Relaxed structures from a DFT study of interstitial Si in Al2O3 (R-3c)

They can include metastable forms and reference structures, such as a clean host or a free molecule. Learned potentials proposed many of the starting structures, and made any amorphous part.

A periodic cell (Al32O48Si, charge +4), relaxed in r2SCAN with forces of up to 0.16 eV/Å left:
81
Lattice="-4.7595 -8.2436 0 -9.5189 0 0 -4.7595 -2.7479 -8.6638" pbc="T T T"
Al -14.284 -8.259 -8.452
Al -11.869 -4.105 -8.452
Al -7.155 -4.09 -8.452
O -13.541 -6.751 -7.655
O -6.223 -5.488 -7.655
O -13.546 -4.214 -7.656
O -13.35 -9.597 -7.584
O -15.919 -8.318 -7.552
O -11 -5.491 -7.553
O -8.782 -4.23 -7.585
O -11.178 -2.625 -7.586
O -6.391 -2.643 -7.553
O -8.578 -9.627 -7.528
O -11.193 -8.348 -7.527
O -8.779 -6.72 -7.528
Al -9.515 -8.232 -6.948
Al -11.946 -6.857 -6.781
Al -7.112 -6.817 -6.782
Al -4.734 -2.78 -6.782
Al -9.517 -2.738 -6.786
Al -14.276 -5.484 -6.602
Al -16.625 -9.659 -6.265
Al -11.958 -9.606 -6.263
Al -9.486 -5.431 -6.264
O -10.207 -9.629 -5.495
O -7.966 -8.134 -5.495
O -10.38 -6.937 -5.495
O -15.018 -9.747 -5.43
O -12.643 -8.077 -5.382
O -15.099 -6.769 -5.377
O -12.753 -5.557 -5.378
O -7.819 -5.605 -5.383
O -5.459 -4.132 -5.378
O -10.217 -3.998 -5.429
O -12.848 -2.772 -5.385
O -8.077 -2.712 -5.429
Al -14.302 -8.324 -4.61
Al -11.808 -4.085 -4.609
Al -7.204 -4.044 -4.61
Al -9.517 -8.232 -4.382
Al -4.757 -5.484 -4.24
Al -11.858 -6.907 -4.058
Al -7.198 -6.867 -4.058
Al -9.516 -2.737 -4.096
Al -4.733 -2.679 -4.059
O -6.227 -8.236 -3.329
O -11.159 -5.38 -3.328
O -8.563 -4.126 -3.272
O -11.195 -2.868 -3.272
O -6.405 -2.836 -3.329
O -8.791 -1.214 -3.273
O -10.969 -8.236 -3.226
O -8.793 -6.972 -3.227
O -13.569 -6.819 -3.216
O -6.27 -5.427 -3.219
O -3.95 -4.201 -3.221
O -4.028 -1.243 -3.227
Al -9.521 -5.49 -2.409
Al -7.131 -1.365 -2.409
Al -2.38 -1.357 -2.409
Al -14.279 -8.27 -1.942
Al -11.864 -4.094 -1.943
Al -7.167 -4.091 -1.943
Al -9.517 -8.232 -1.797
Si -4.757 -5.488 -1.761
O -12.634 -8.322 -1.108
O -7.843 -8.334 -1.071
O -5.494 -6.81 -1.126
O -10.268 -6.734 -1.072
O -12.763 -5.46 -1.127
O -8.034 -5.489 -1.108
O -10.233 -4.237 -1.14
O -5.534 -4.189 -1.127
O -7.861 -2.609 -1.14
O -3.124 -2.646 -1.109
O -10.457 -1.368 -1.14
O -5.68 -1.389 -1.072
Al -9.517 -2.738 -0.42
Al -11.941 -6.839 -0.226
Al -7.098 -6.831 -0.224
Al -4.754 -2.786 -0.226

A periodic cell (Al32O48Si, charge -4), relaxed in r2SCAN with forces of up to 0.23 eV/Å left:
81
Lattice="-4.7595 -8.2436 0 -9.5189 0 0 -4.7595 -2.7479 -8.6638" pbc="T T T"
Al -9.502 -8.199 -8.543
Al -7.103 -4.037 -8.525
Al -14.274 -8.207 -8.446
Al -11.948 -4.212 -8.122
O -10.7 -5.556 -7.775
O -8.593 -9.506 -7.688
O -8.671 -6.751 -7.667
O -13.734 -4.06 -7.693
O -11.082 -2.62 -7.667
O -13.348 -9.546 -7.578
O -15.897 -8.285 -7.606
O -11.155 -8.316 -7.61
O -13.559 -6.773 -7.617
O -6.23 -5.447 -7.615
O -8.698 -4.164 -7.619
O -6.428 -2.543 -7.566
Al -11.831 -6.831 -6.879
Al -7.069 -6.764 -6.766
Al -9.472 -2.734 -6.757
Al -4.762 -2.612 -6.684
Al -16.567 -9.386 -6.353
Al -9.401 -5.5 -6.413
O -12.31 -5.203 -6.401
Al -11.938 -9.544 -6.261
Al -14.132 -5.371 -6.062
O -14.83 -9.659 -5.491
O -7.926 -7.952 -5.471
O -10.473 -6.761 -5.454
O -7.835 -5.559 -5.454
O -10.022 -4.069 -5.462
O -10.377 -9.566 -5.396
O -12.643 -8.011 -5.413
O -15.202 -6.868 -5.429
O -5.614 -3.98 -5.397
O -8.025 -2.696 -5.409
Si -12.56 -2.625 -5.063
Al -11.686 -4.586 -4.86
Al -9.573 -8.162 -4.561
Al -7.179 -4.099 -4.58
Al -14.287 -8.245 -4.534
O -13.21 -5.598 -4.448
Al -7.164 -6.839 -4.13
Al -9.499 -2.752 -4.098
Al -12.046 -6.932 -3.958
Al -4.873 -2.722 -3.918
O -6.296 -8.266 -3.309
O -8.809 -6.889 -3.275
O -11.131 -5.404 -3.263
O -6.401 -5.388 -3.27
O -8.56 -4.139 -3.252
O -11.058 -8.178 -3.198
O -6.502 -2.827 -3.189
O -8.774 -1.309 -3.237
O -13.623 -7.228 -3.07
O -4.239 -1.061 -3.137
O -10.87 -2.887 -2.982
Al -2.502 -1.523 -2.869
O -4.035 -3.877 -2.806
Al -4.66 -5.524 -2.639
Al -9.517 -5.45 -2.398
Al -7.175 -1.341 -2.282
Al -11.897 -4.049 -1.966
Al -9.521 -8.184 -1.85
Al -7.128 -4.11 -1.904
Al -14.344 -8.289 -1.834
O -12.777 -5.518 -1.168
O -12.646 -8.374 -1.052
O -10.259 -6.718 -1.079
O -5.521 -6.748 -1.092
O -8.065 -5.475 -1.096
O -3.062 -2.526 -1.114
O -5.679 -1.346 -1.113
O -7.901 -8.234 -1.036
O -10.246 -4.251 -1.05
O -5.557 -4.258 -1.033
O -7.881 -2.651 -1.004
O -10.442 -1.33 -1.037
Al -4.709 -2.724 -0.407
Al -11.928 -6.906 -0.279
Al -7.126 -6.828 -0.234
Al -9.567 -2.702 -0.189

A periodic cell (Al32O48Si, charge -1, atomic moments summing to 0.6 μB), relaxed in r2SCAN with forces of up to 0.26 eV/Å left:
81
Lattice="-4.7595 -8.2436 0 -9.5189 0 0 -4.7595 -2.7479 -8.6638" pbc="T T T"
Al -14.268 -8.276 -8.445
Al -9.49 -8.24 -8.397
Al -11.887 -4.138 -8.382
Al -6.981 -4.097 -8.083
O -11.097 -10.638 -7.759
O -6.142 -5.727 -7.67
O -13.365 -9.607 -7.573
O -8.577 -9.615 -7.552
O -15.914 -8.402 -7.583
O -11.133 -8.302 -7.592
O -13.421 -6.854 -7.633
O -8.764 -6.758 -7.561
O -10.917 -5.484 -7.567
O -13.543 -4.264 -7.588
O -11.162 -2.649 -7.567
O -8.743 -4.213 -7.509
Al -11.773 -6.892 -6.731
Al -7.136 -6.937 -6.718
Al -9.54 -2.713 -6.712
Al -4.774 -2.747 -6.715
Al -14.12 -5.846 -6.375
Al -11.884 -9.599 -6.293
Al -16.665 -9.619 -6.234
Al -9.516 -5.502 -6.242
O -6.38 -3.863 -6.226
O -15.22 -7.088 -5.463
O -12.437 -5.687 -5.459
O -15.061 -9.731 -5.37
O -10.259 -9.696 -5.385
O -7.882 -8.159 -5.391
O -12.609 -8.142 -5.398
O -10.378 -6.903 -5.41
O -7.921 -5.68 -5.362
O -10.237 -4.011 -5.384
O -12.761 -2.733 -5.417
O -8.205 -2.576 -5.356
Si -5.318 -4.445 -4.955
Al -7.449 -4.027 -4.69
Al -11.915 -4.122 -4.568
Al -14.259 -8.286 -4.532
Al -9.497 -8.224 -4.547
Al -11.868 -6.872 -4.09
Al -7.12 -6.887 -4.047
Al -9.607 -2.685 -4.045
Al -4.852 -2.587 -3.901
O -13.529 -6.971 -3.255
O -8.618 -4.086 -3.261
O -6.216 -8.256 -3.186
O -10.974 -8.224 -3.212
O -8.793 -6.969 -3.235
O -11.147 -5.385 -3.244
O -3.781 -4.139 -3.16
O -11.186 -2.836 -3.187
O -8.822 -1.237 -3.185
O -4.016 -1.207 -3.182
O -6.42 -5.501 -3.057
O -6.474 -2.734 -3.077
Al -9.506 -5.486 -2.412
Al -4.721 -5.515 -2.332
Al -2.386 -1.357 -2.262
Al -7.174 -1.301 -2.325
Al -14.297 -8.231 -1.887
Al -9.509 -8.218 -1.884
Al -11.877 -4.112 -1.887
Al -7.097 -4.089 -1.924
O -12.632 -8.337 -1.055
O -7.877 -8.311 -1.08
O -10.249 -6.751 -1.071
O -5.423 -6.728 -1.071
O -8.062 -5.478 -1.098
O -10.21 -4.251 -1.109
O -5.45 -4.207 -1.052
O -12.782 -5.497 -1.042
O -7.867 -2.63 -1.035
O -3.094 -2.635 -1.046
O -10.435 -1.358 -1.011
O -5.662 -1.331 -1.016
Al -7.123 -6.831 -0.31
Al -9.512 -2.757 -0.272
Al -11.887 -6.876 -0.204
Al -4.705 -2.715 -0.216

A periodic cell (Al32O48Si, charge -3, atomic moments summing to 0.5 μB), relaxed in r2SCAN with forces of up to 0.37 eV/Å left:
81
Lattice="-4.7595 -8.2436 0 -9.5189 0 0 -4.7595 -2.7479 -8.6638" pbc="T T T"
Al -14.273 -8.209 -8.469
Al -9.502 -8.2 -8.546
Al -7.106 -4.065 -8.41
Al -11.968 -4.196 -8.126
O -10.708 -5.533 -7.772
O -8.589 -9.508 -7.688
O -13.758 -4.028 -7.738
O -11.083 -2.619 -7.665
O -13.357 -9.559 -7.599
O -15.894 -8.281 -7.63
O -11.164 -8.321 -7.61
O -13.561 -6.781 -7.637
O -8.681 -6.753 -7.649
O -6.208 -5.455 -7.588
O -8.707 -4.155 -7.592
O -6.456 -2.548 -7.569
Al -11.838 -6.824 -6.899
Al -7.075 -6.778 -6.758
Al -9.48 -2.726 -6.742
Al -4.813 -2.6 -6.727
Al -16.551 -9.385 -6.374
Al -9.403 -5.497 -6.408
O -12.343 -5.19 -6.424
Al -11.958 -9.529 -6.254
Al -14.154 -5.392 -6.046
O -14.867 -9.653 -5.47
O -7.9 -7.981 -5.468
O -10.034 -4.069 -5.451
O -10.372 -9.576 -5.416
O -12.655 -8.02 -5.404
O -15.201 -6.87 -5.422
O -10.492 -6.752 -5.447
O -7.842 -5.569 -5.445
O -5.63 -3.984 -5.406
O -8.045 -2.682 -5.405
Si -12.572 -2.715 -5.166
Al -11.67 -4.641 -4.865
Al -9.54 -8.183 -4.592
Al -7.203 -4.088 -4.579
Al -14.294 -8.243 -4.513
O -13.2 -5.607 -4.449
Al -7.152 -6.84 -4.126
Al -9.551 -2.729 -4.082
Al -12.026 -6.955 -3.963
Al -4.887 -2.743 -3.939
O -6.273 -8.234 -3.289
O -8.808 -6.912 -3.283
O -11.127 -5.392 -3.259
O -6.403 -5.382 -3.266
O -11.005 -8.214 -3.222
O -8.593 -4.117 -3.25
O -6.512 -2.831 -3.199
O -8.786 -1.313 -3.209
O -4.075 -1.131 -3.209
O -13.589 -7.224 -3.053
O -11.041 -2.762 -3.068
O -4.035 -3.855 -2.819
Al -4.644 -5.51 -2.654
Al -9.515 -5.458 -2.406
Al -2.396 -1.325 -2.404
Al -7.163 -1.359 -2.287
Al -11.915 -4.025 -1.996
Al -9.521 -8.206 -1.929
Al -7.127 -4.118 -1.908
Al -14.291 -8.271 -1.809
O -12.778 -5.509 -1.173
O -5.635 -1.36 -1.161
O -12.61 -8.378 -1.052
O -7.873 -8.282 -1.09
O -5.514 -6.765 -1.073
O -10.245 -6.73 -1.103
O -8.067 -5.49 -1.11
O -10.253 -4.218 -1.093
O -10.481 -1.323 -1.055
O -5.559 -4.26 -1.031
O -7.871 -2.646 -1.002
O -3.048 -2.543 -1.037
Al -4.722 -2.736 -0.405
Al -11.912 -6.891 -0.29
Al -7.13 -6.836 -0.24
Al -9.555 -2.715 -0.188

A periodic cell (Al76O114Si, charge -4), relaxed in r2SCAN with forces of up to 0.12 eV/Å left:
191
Lattice="7.1392 9.6176 4.3319 11.8987 -1.3739 -4.3319 -4.7595 10.9915 -4.3319" pbc="T T T"
O 7.655 8.303 -7.738
O 8.065 11.086 -7.666
O 5.452 9.774 -7.575
Al 7.136 9.722 -6.674
O 9.1 7.146 -6.405
Al 9.624 11.199 -6.351
Al 4.715 10.996 -6.265
Al 7.274 6.921 -6.03
O 1.692 8.339 -5.452
O 11.409 8.254 -5.457
O 11.36 10.94 -5.495
O 8.753 12.644 -5.45
O 8.782 4.252 -5.389
O 6.204 5.448 -5.398
O 10.944 5.541 -5.434
O 4.01 6.729 -5.401
O 6.274 8.325 -5.401
O 3.817 9.613 -5.408
O 1.659 10.875 -5.42
O 6.281 10.982 -5.417
O 3.989 12.477 -5.413
O 6.195 13.754 -5.405
O 10.981 13.771 -5.414
O 8.79 15.08 -5.432
Si 8.87 9.696 -5.056
Al 9.745 7.734 -4.835
Al 0.045 8.294 -4.711
Al 11.893 4.166 -4.573
Al 4.717 8.211 -4.561
Al 2.369 12.344 -4.554
Al 7.092 12.366 -4.551
Al 11.927 12.386 -4.568
Al 9.527 16.521 -4.572
Al 7.114 4.056 -4.524
O 8.227 6.705 -4.446
Al 11.89 1.414 -4.116
Al 4.774 5.463 -4.095
Al 2.426 9.623 -4.095
Al 11.92 9.603 -4.087
Al 4.733 13.757 -4.066
Al 9.498 13.768 -4.099
Al 11.92 17.876 -4.075
Al 9.414 5.375 -3.959
Al 7.033 9.567 -3.891
Al -2.453 9.477 -3.723
O -1.184 8.122 -3.447
O 8.046 -0.014 -3.251
O 10.229 1.292 -3.275
O 12.616 2.907 -3.263
O 12.623 5.404 -3.259
O 3.319 8.221 -3.253
O 0.821 9.51 -3.29
O -1.572 11.075 -3.347
O 12.659 11.126 -3.259
O 0.939 12.362 -3.265
O 10.414 12.351 -3.291
O 12.61 13.62 -3.252
O -1.632 13.709 -3.272
O 7.851 13.694 -3.26
O 10.248 15.227 -3.251
O 14.978 15.179 -3.259
O 8.069 16.504 -3.255
O 12.771 16.467 -3.274
O 10.257 17.751 -3.252
O 7.855 2.752 -3.235
O 5.643 4.069 -3.24
O 10.434 4.092 -3.22
O 3.14 5.368 -3.239
O 0.851 6.923 -3.249
O 5.515 6.942 -3.231
O 10.296 6.914 -3.236
O 12.875 8.222 -3.248
O 5.391 9.517 -3.195
O 3.116 11.117 -3.243
O 5.597 12.435 -3.204
O 3.085 13.643 -3.23
O 5.477 15.24 -3.238
O 7.642 11.255 -3.107
O 7.854 5.076 -3.045
Al 9.392 10.821 -2.99
O 10.575 9.495 -2.914
O 7.848 8.427 -2.772
Al 7.292 6.772 -2.68
Al -2.323 6.87 -2.54
Al 4.721 2.723 -2.416
Al 9.491 2.716 -2.378
Al 14.258 2.833 -2.407
Al 2.454 6.842 -2.398
Al 11.908 6.885 -2.377
Al 0.036 10.966 -2.42
Al 4.747 11.031 -2.366
Al 14.272 11.005 -2.396
Al 2.381 15.142 -2.392
Al 7.13 15.135 -2.417
Al 11.931 15.117 -2.401
Al 9.515 19.228 -2.41
Al 4.759 0.012 -1.95
Al 0.132 8.187 -2.047
Al 2.381 4.118 -1.924
Al 11.882 4.123 -1.912
Al 4.811 8.239 -1.875
Al 9.494 8.31 -1.91
Al 14.285 8.252 -1.925
Al 11.845 12.326 -1.914
Al 2.375 12.387 -1.913
Al 16.652 12.375 -1.912
Al 0.011 16.509 -1.913
Al 4.755 16.525 -1.904
Al 9.537 16.463 -1.943
Al 7.095 4.066 -1.811
Al 7.152 12.412 -1.831
O 6.28 19.242 -1.178
O 4.02 1.503 -1.088
O 1.452 2.774 -1.103
O 4.032 4.019 -1.073
O -0.736 4.053 -1.081
O 1.663 5.607 -1.065
O 11.171 5.586 -1.058
O 15.912 5.617 -1.09
O 8.614 6.822 -1.092
O 3.856 6.852 -1.081
O 13.365 6.877 -1.087
O 1.717 8.105 -1.093
O 15.912 8.142 -1.068
O 4.022 9.741 -1.059
O 13.542 9.722 -1.078
O 1.526 10.998 -1.076
O 15.733 10.989 -1.089
O 13.549 12.24 -1.085
O 4.013 12.278 -1.054
O 11.16 13.85 -1.095
O 1.681 13.885 -1.072
O 6.402 13.882 -1.061
O 3.855 15.126 -1.077
O 8.61 15.121 -1.087
O 1.649 16.385 -1.079
O 6.455 16.367 -1.133
O 6.194 2.718 -1.048
O 8.776 3.969 -1.013
O 6.394 5.578 -1.039
O 11.169 8.069 -1.015
O 8.81 9.79 -1.035
O 6.177 11.021 -1.03
O 8.758 12.344 -1.012
O 4.046 17.972 -0.988
O 6.29 8.169 -0.88
O 11.068 11.07 -0.937
Al 2.342 1.317 -0.29
Al 4.772 5.496 -0.222
Al 9.508 5.5 -0.212
Al 2.393 9.616 -0.239
Al 7.162 9.629 -0.232
Al 11.862 9.617 -0.25
Al 16.664 9.624 -0.236
Al 9.526 13.748 -0.231
Al 4.759 13.752 -0.23
Al 2.342 17.892 -0.177
Al 9.531 11.028 0.124
Al 4.76 2.748 0.232
Al 2.388 6.884 0.237
Al 7.128 6.894 0.183
Al 14.255 10.952 0.242
Al 2.368 15.123 0.246
Al 7.178 15.134 0.227
Al 11.877 6.879 0.264
Al 4.765 10.994 0.269
O 5.483 4.221 1.103
O 3.3 5.521 1.081
O 8.052 5.513 1.104
O 5.479 6.733 1.114
O 10.233 6.759 1.115
O 7.874 8.344 1.106
O 3.132 8.354 1.084
O 12.657 8.352 1.063
O 10.447 9.63 1.077
O 5.664 9.658 1.145
O 3.118 10.892 1.106
O 7.855 10.902 1.071
O 12.652 10.868 1.13
O 5.484 12.501 1.095
O 10.226 12.495 1.109
O 3.31 13.757 1.099
O 8.055 13.778 1.11
O 5.513 14.996 1.069
Al 4.775 8.244 1.932
Al 7.153 12.37 1.909
Al 9.523 8.286 2.014
Al 7.134 9.625 2.402
O 6.173 8.242 3.217
O 8.769 9.543 3.18
O 6.394 11.136 3.236

A periodic cell (Al76O114Si, charge -3, atomic moments summing to 0.5 μB), relaxed in r2SCAN with forces of up to 0.28 eV/Å left:
191
Lattice="7.1392 9.6176 4.3319 11.8987 -1.3739 -4.3319 -4.7595 10.9915 -4.3319" pbc="T T T"
O 7.66 8.316 -7.767
O 8.063 11.081 -7.667
O 5.437 9.775 -7.59
Al 7.091 9.721 -6.721
O 9.091 7.164 -6.42
Al 9.647 11.207 -6.363
Al 4.711 11.002 -6.267
Al 7.276 6.915 -6.032
O 1.69 8.343 -5.459
O 11.407 8.261 -5.462
O 11.335 10.945 -5.479
O 8.788 12.622 -5.451
O 8.779 4.26 -5.394
O 6.206 5.453 -5.403
O 10.935 5.558 -5.441
O 4.013 6.733 -5.408
O 6.279 8.325 -5.419
O 3.816 9.616 -5.416
O 1.659 10.882 -5.431
O 6.291 10.972 -5.424
O 4.002 12.475 -5.408
O 6.213 13.741 -5.408
O 10.991 13.774 -5.417
O 8.791 15.071 -5.438
Si 8.857 9.634 -5.13
Al 9.765 7.698 -4.844
Al 0.047 8.281 -4.717
Al 11.888 4.172 -4.581
Al 4.719 8.216 -4.574
Al 2.376 12.348 -4.555
Al 7.147 12.346 -4.581
Al 11.928 12.395 -4.568
Al 9.522 16.521 -4.583
Al 7.116 4.066 -4.523
O 8.233 6.707 -4.449
Al 11.888 1.418 -4.116
Al 4.775 5.47 -4.097
Al 2.426 9.624 -4.106
Al 11.866 9.635 -4.087
Al 4.761 13.741 -4.074
Al 9.518 13.767 -4.102
Al 11.91 17.874 -4.094
Al 9.405 5.374 -3.958
Al 7.039 9.564 -3.912
Al -2.445 9.49 -3.765
O -1.189 8.127 -3.456
O 8.04 -0.005 -3.256
O 10.228 1.292 -3.277
O 12.618 2.907 -3.267
O 12.617 5.408 -3.269
O 0.849 6.923 -3.267
O 3.321 8.224 -3.262
O 12.837 8.255 -3.251
O 0.82 9.511 -3.298
O -1.572 11.084 -3.344
O 3.118 11.116 -3.252
O 12.649 11.129 -3.251
O 0.94 12.366 -3.267
O 10.44 12.386 -3.262
O 12.631 13.632 -3.253
O -1.628 13.713 -3.288
O 7.867 13.671 -3.264
O 10.253 15.234 -3.257
O 14.985 15.189 -3.274
O 8.067 16.507 -3.265
O 12.775 16.477 -3.284
O 10.254 17.755 -3.264
O 7.854 2.758 -3.235
O 5.646 4.073 -3.246
O 10.436 4.1 -3.225
O 3.137 5.364 -3.248
O 5.515 6.948 -3.237
O 10.297 6.937 -3.234
O 5.399 9.515 -3.209
O 7.816 11.195 -3.163
O 5.655 12.391 -3.219
O 3.104 13.638 -3.234
O 5.486 15.233 -3.247
O 7.849 5.086 -3.047
O 10.394 9.593 -3.025
O 7.853 8.447 -2.783
Al 7.283 6.787 -2.659
Al -2.323 6.881 -2.556
Al 4.732 2.733 -2.411
Al 9.495 2.721 -2.38
Al 14.264 2.836 -2.415
Al 2.45 6.845 -2.409
Al 11.911 6.889 -2.387
Al 0.046 10.969 -2.422
Al 4.742 11.014 -2.376
Al 9.514 11.03 -2.376
Al 14.28 11.004 -2.409
Al 2.384 15.14 -2.402
Al 7.14 15.128 -2.432
Al 11.934 15.134 -2.41
Al 9.515 19.228 -2.423
Al 0.132 8.192 -2.058
Al 9.481 8.319 -1.952
Al 9.539 16.467 -1.955
Al 4.762 0.01 -1.943
Al 2.38 4.126 -1.927
Al 11.885 4.124 -1.915
Al 4.805 8.235 -1.886
Al 14.278 8.26 -1.936
Al 2.379 12.391 -1.918
Al 7.131 12.39 -1.911
Al 11.9 12.374 -1.928
Al 16.644 12.384 -1.921
Al 0.016 16.513 -1.923
Al 4.761 16.515 -1.917
Al 7.104 4.068 -1.811
O 6.272 19.241 -1.171
O 4.021 1.502 -1.097
O 6.198 2.716 -1.059
O 1.452 2.775 -1.109
O 4.033 4.019 -1.083
O -0.739 4.056 -1.092
O 1.652 5.611 -1.082
O 11.168 5.601 -1.072
O 15.908 5.621 -1.102
O 8.61 6.83 -1.109
O 3.85 6.855 -1.09
O 13.355 6.887 -1.096
O 1.711 8.113 -1.104
O 11.158 8.117 -1.062
O 15.907 8.151 -1.083
O 4.019 9.742 -1.071
O 13.533 9.737 -1.09
O 1.517 11.01 -1.087
O 6.203 11.006 -1.063
O 15.731 10.996 -1.096
O 13.552 12.246 -1.086
O 4.027 12.272 -1.071
O 8.789 12.296 -1.071
O 11.168 13.85 -1.091
O 1.683 13.884 -1.075
O 6.417 13.862 -1.081
O 3.861 15.123 -1.088
O 8.616 15.109 -1.102
O 1.657 16.389 -1.089
O 6.457 16.358 -1.142
O 8.789 3.967 -1.022
O 6.395 5.578 -1.044
O 8.822 9.8 -0.994
O 10.998 11.065 -1.019
O 4.048 17.972 -1.006
O 6.297 8.158 -0.905
Al 2.344 1.326 -0.292
Al 11.867 9.624 -0.252
Al 4.769 5.501 -0.231
Al 9.507 5.501 -0.225
Al 2.375 9.629 -0.248
Al 7.143 9.616 -0.229
Al 16.656 9.629 -0.246
Al 4.771 13.748 -0.244
Al 9.532 13.745 -0.243
Al 2.34 17.895 -0.19
Al 4.767 2.751 0.227
Al 2.383 6.887 0.226
Al 7.126 6.888 0.18
Al 11.876 6.888 0.242
Al 14.259 10.96 0.234
Al 2.381 15.128 0.232
Al 7.178 15.127 0.211
Al 4.762 10.996 0.255
Al 9.513 11 0.263
O 5.487 4.224 1.091
O 3.3 5.522 1.069
O 8.06 5.514 1.094
O 5.477 6.741 1.103
O 10.236 6.764 1.101
O 7.876 8.349 1.096
O 3.113 8.364 1.073
O 12.647 8.359 1.055
O 10.452 9.632 1.087
O 5.667 9.658 1.123
O 3.112 10.896 1.091
O 7.849 10.909 1.082
O 12.625 10.875 1.091
O 5.484 12.499 1.083
O 10.23 12.484 1.098
O 3.312 13.758 1.087
O 8.063 13.754 1.074
O 5.515 14.997 1.059
Al 4.763 8.25 1.919
Al 7.138 12.379 1.916
Al 9.518 8.269 2.011
Al 7.128 9.622 2.406
O 6.168 8.248 3.207
O 8.776 9.54 3.181
O 6.393 11.136 3.235

A periodic cell (Al32O48Si, charge -3, net moment 1 μB), relaxed in HSE06 with forces of up to 0.12 eV/Å left:
81
Lattice="-4.7595 -8.2436 0 -9.5189 0 0 -4.7595 -2.7479 -8.6638" pbc="T T T"
Al -14.273 -8.209 -8.468
Al -9.5 -8.201 -8.548
Al -7.105 -4.066 -8.411
Al -11.97 -4.193 -8.122
O -10.711 -5.528 -7.774
O -8.587 -9.508 -7.687
O -8.681 -6.752 -7.65
O -13.757 -4.027 -7.74
O -11.084 -2.618 -7.665
O -13.357 -9.561 -7.598
O -15.895 -8.28 -7.629
O -11.164 -8.32 -7.61
O -13.562 -6.782 -7.638
O -6.208 -5.454 -7.59
O -8.706 -4.157 -7.595
O -6.455 -2.548 -7.567
Al -11.839 -6.823 -6.9
Al -7.075 -6.774 -6.761
Al -9.479 -2.729 -6.742
Al -4.813 -2.598 -6.729
Al -16.548 -9.383 -6.369
Al -9.402 -5.499 -6.411
O -12.345 -5.189 -6.423
Al -11.96 -9.527 -6.252
Al -14.153 -5.388 -6.039
O -14.864 -9.653 -5.47
O -7.899 -7.978 -5.47
O -10.028 -4.072 -5.452
O -10.37 -9.574 -5.423
O -12.656 -8.019 -5.403
O -15.2 -6.867 -5.422
O -10.496 -6.749 -5.449
O -7.842 -5.569 -5.445
O -5.63 -3.985 -5.402
O -8.046 -2.681 -5.406
Si -12.571 -2.713 -5.15
Al -11.66 -4.648 -4.86
Al -9.541 -8.181 -4.597
Al -7.206 -4.089 -4.581
Al -14.293 -8.242 -4.511
O -13.197 -5.609 -4.444
Al -7.152 -6.839 -4.126
Al -9.553 -2.728 -4.081
Al -12.025 -6.961 -3.962
Al -4.887 -2.741 -3.934
O -6.272 -8.233 -3.289
O -8.808 -6.914 -3.284
O -11.125 -5.4 -3.254
O -6.403 -5.38 -3.265
O -11.004 -8.22 -3.224
O -8.596 -4.118 -3.249
O -6.513 -2.832 -3.2
O -8.79 -1.313 -3.206
O -4.075 -1.13 -3.212
O -13.59 -7.223 -3.05
O -11.051 -2.763 -3.077
O -4.033 -3.856 -2.821
Al -4.643 -5.51 -2.657
Al -9.515 -5.461 -2.406
Al -2.396 -1.324 -2.407
Al -7.165 -1.361 -2.284
Al -11.913 -4.028 -2
Al -9.521 -8.206 -1.929
Al -7.128 -4.117 -1.906
Al -14.292 -8.271 -1.805
O -12.78 -5.51 -1.177
O -5.635 -1.36 -1.165
O -12.611 -8.378 -1.052
O -7.871 -8.283 -1.091
O -5.515 -6.764 -1.073
O -10.245 -6.73 -1.102
O -8.068 -5.49 -1.11
O -10.252 -4.218 -1.096
O -10.482 -1.325 -1.057
O -5.56 -4.259 -1.029
O -7.871 -2.644 -0.999
O -3.048 -2.544 -1.04
Al -4.723 -2.734 -0.408
Al -11.914 -6.891 -0.292
Al -7.13 -6.836 -0.239
Al -9.555 -2.718 -0.186

A periodic cell (Al32O48Si, charge -4), relaxed in HSE06 with forces of up to 0.23 eV/Å left:
81
Lattice="-4.7595 -8.2436 0 -9.5189 0 0 -4.7595 -2.7479 -8.6638" pbc="T T T"
Al -9.501 -8.197 -8.55
Al -7.107 -4.035 -8.53
Al -14.273 -8.203 -8.446
Al -11.953 -4.204 -8.119
O -10.701 -5.543 -7.777
O -8.591 -9.501 -7.693
O -8.668 -6.748 -7.671
O -13.734 -4.058 -7.693
O -11.083 -2.618 -7.665
O -13.35 -9.547 -7.576
O -15.897 -8.283 -7.607
O -11.154 -8.316 -7.611
O -13.558 -6.773 -7.617
O -6.229 -5.445 -7.619
O -8.698 -4.164 -7.621
O -6.427 -2.543 -7.559
Al -11.827 -6.834 -6.879
Al -7.068 -6.758 -6.767
Al -9.471 -2.735 -6.756
Al -4.762 -2.609 -6.688
Al -16.565 -9.379 -6.351
Al -9.397 -5.502 -6.416
O -12.304 -5.208 -6.401
Al -11.94 -9.542 -6.259
Al -14.123 -5.371 -6.057
O -14.834 -9.663 -5.488
O -7.925 -7.951 -5.472
O -10.475 -6.756 -5.454
O -7.835 -5.558 -5.454
O -10.019 -4.074 -5.464
O -10.377 -9.563 -5.403
O -12.647 -8.012 -5.41
O -15.2 -6.864 -5.429
O -5.615 -3.986 -5.396
O -8.025 -2.698 -5.408
Si -12.557 -2.632 -5.061
Al -11.677 -4.601 -4.853
Al -9.578 -8.159 -4.565
Al -7.18 -4.101 -4.58
Al -14.289 -8.248 -4.533
O -13.207 -5.603 -4.444
Al -7.164 -6.84 -4.134
Al -9.499 -2.751 -4.097
Al -12.051 -6.938 -3.955
Al -4.881 -2.725 -3.912
O -6.298 -8.267 -3.313
O -8.809 -6.888 -3.277
O -11.129 -5.413 -3.254
O -6.401 -5.388 -3.269
O -8.562 -4.136 -3.251
O -11.058 -8.179 -3.198
O -6.508 -2.827 -3.185
O -8.776 -1.31 -3.234
O -13.634 -7.228 -3.063
O -4.235 -1.058 -3.143
O -10.87 -2.883 -2.981
Al -2.501 -1.525 -2.895
O -4.032 -3.881 -2.817
Al -4.66 -5.521 -2.643
Al -9.515 -5.452 -2.396
Al -7.178 -1.338 -2.278
Al -11.898 -4.052 -1.972
Al -7.131 -4.109 -1.9
Al -14.351 -8.294 -1.827
Al -9.517 -8.185 -1.848
O -12.778 -5.52 -1.172
O -12.649 -8.372 -1.051
O -10.258 -6.719 -1.077
O -5.521 -6.75 -1.091
O -8.065 -5.478 -1.095
O -10.248 -4.251 -1.052
O -3.061 -2.525 -1.123
O -5.679 -1.344 -1.114
O -7.901 -8.233 -1.033
O -5.559 -4.251 -1.03
O -7.876 -2.646 -0.997
O -10.44 -1.337 -1.029
Al -4.707 -2.721 -0.409
Al -11.929 -6.905 -0.281
Al -7.125 -6.832 -0.231
Al -9.564 -2.704 -0.184
